First-principles data

Formula	Space group	Case	expt.	Theory	Remark	Result
Ba₂ZnAl	No. 44	-1.5% isotropic strain within the (100) plane	-	PBEsol	doubtful: the k-mesh, or the interpolation on it, may be too coarse	DOS near EF (about ±0.2 eV) 0.776 states/eV per atom; mean Fermi velocity ⟨vF⟩ 3.605 10⁵ m/s; elastic strain energy 2.881 meV atom⁻¹
Ba₃As₂O₈	No. 166	-	volume = 15.63 Å³/atom (diffraction)	rSCAN	-	volume 15.8 Å3/atom
AlLuO₃	No. 167	-	-	r2SCAN	-	hole eff. mass (directional harmonic avg.) 1.069 m_0
Rh₄AgCu	No. 38	-	-	SOGGA	doubtful: it includes the strain energy of another functional's geometry	formation energy from the elements 0.25 eV per atom